Q: What does SCAN0 give for Pb2AlBiO6 (space group Fm-3m) (fixed Ba2AlBiO6 cell)?
A: The calculated band gap is 2.24 eV.

Q: What does HSE give for CuIn5 (space group P4/mmm) (-4.5% biaxial strain in the (100) plane)?
A: The calculated band gap is 0.00 eV.

Task: estimate the DFT-LDA result for Li4OBr2 (space group I4/mmm) (-1% equibiaxial strain in (110)).
Answer: orientationally averaged effective hole mass (harmonic average) 1.702 m0

Task: estimate the SevenNet-l3i5 (machine-learned potential) result for ZrCo2Si3 (space group I4/mmm).
Answer: Hill shear modulus 39.06 GPa, aggregate Young's modulus Y (VRH) 108.6 GPa, stiffness matrix element C11 202.5 GPa, stiffness matrix element C12 122.5 GPa, stiffness matrix element C13 155.5 GPa and stiffness matrix element C33 254.5 GPa

Task: estimate the DFT-LDA result for Cu2TeI6 (space group R-3).
Answer: calculated band gap 1.03 eV

Task: estimate the GGA-PBEsol result for K2CdCl4 (space group C2/m).
Answer: lowest Γ-point phonon frequency excluding acoustic modes (imaginary reported as negative) 61.91 cm⁻¹, average ε_∞ 2.969 and static refractive index n(0) averaged over directions 1.723

Q: What does r²SCAN give for Mn3Pt (space group P-4m2) (+3% equibiaxial strain in (100))?
A: The DOS within ~0.4 eV of E_F is 0.583 states/eV per atom and the max. atomic spin moment m_s is 3.494 Bohr magnetons.
In the lab, unstrained Mn3Pt (phase not stated) shows an ordered moment of 3 μB (for Mn, triangular structure, neutron diffraction).

Q: What does HSE give for FePd7 (space group Fm-3m)?
A: The DOS within ~0.2 eV of E_F is 0.463 states/eV per atom, the spin polarisation in the vicinity of the Fermi level is -62.64 % and the max. atomic spin moment m_s is 3.820 Bohr magnetons.

Task: estimate the GGA-PBEsol result for NiAg6 (space group I4/mmm).
Answer: calculated band gap 0.00 eV

Q: What does HSE give for L12 TiAl3 (space group Pm-3m) (-1.5% biaxial strain in the (001) plane)?
A: The calculated band gap is 0.00 eV.
When unstrained TiAl3 (phase not stated) is measured, the band gap is 0 eV (metallic, no gap).

Q: What does HSE12s give for PtTaNbTe6 (space group Cm) (+3% equibiaxial strain in (001))?
A: The calculated band gap is 0.00 eV.

Task: estimate the PET-OMat-S (machine-learned potential) result for Mo5Ge3 (space group I4/mcm).
Answer: volume 15.3 Å^3/atom

Q: What does GGA-PBEsol give for VCuO2 (space group P63/mmc)?
A: The density ρ is 6.148 g/cm³, the avg. NN distance r_NN is 1.893 Å, the cell parameter a is 2.739 Å, the unit-cell parameter c is 12.18 Å and the mean distance d_avg of the 6 nearest atoms from the V site is 1.972 Å.

Q: What does GGA-PBEsol give for CsUAuTe3 (space group Cmcm) (+1.2% biaxial strain in the (010) plane)?
A: The volume is 34.3 Å^3/atom.

Task: estimate the r²SCAN result for HgSiSbAs (space group I212121) (fixed CdSiSbAs cell).
Answer: avg. NN distance r_NN 2.521 Å and mean distance d_avg of the 4 nearest atoms from the Hg site 2.736 Å

Q: What does PET-OMat-S (machine-learned potential) give for CoCr2TiSe6 (space group R3)?
A: The volume is 19.4 Å^3/atom.

Q: What does r2SCAN+rVV10 give for V4ZrS10 (space group P-3m1)?
A: The volume is 18.6 Å^3/atom.

Q: What does r²SCAN give for WSnO4 (space group Pnna)?
A: The volume is 13.8 Å^3/atom.
As measured, it has a volume of 13.65 Å³/atom (diffraction).

Q: What does rVV10 give for C6H4S4 (space group P21/c) (at 4.5 GPa)?
A: The volume is 11.5 Å^3/atom.
In experiments on C6H4S4 (P21/c) at ambient pressure, the volume is 13.96 Å³/atom (150 K, diffraction).

Q: What does N12 give for Cd2Hg2ZnSe5 (space group I-4m2) (+2% uniaxial strain along [001], other dimensions held)?
A: The calculated band gap is 0.00 eV.

Task: estimate the rev-vdW-DF2 result for TaMo2Se6 (space group Cm) (-0.8% equibiaxial strain in (001)).
Answer: volume 20.6 Å^3/atom

Task: estimate the r²SCAN result for Sc2GeTe (space group I-42d).
Answer: orientationally averaged effective hole mass (harmonic average) 0.934 m0

Task: estimate the mBEEF result for HfZrV6Ge4 (space group Amm2) (+2.4% (001) biaxial strain, out-of-plane dimension fixed).
Answer: calculated band gap 0.00 eV

Q: What does RPA@r2SCAN give for HfSTe (space group P2/m)?
A: The total-energy difference E − E_R-3m is -2.54 meV atom⁻¹.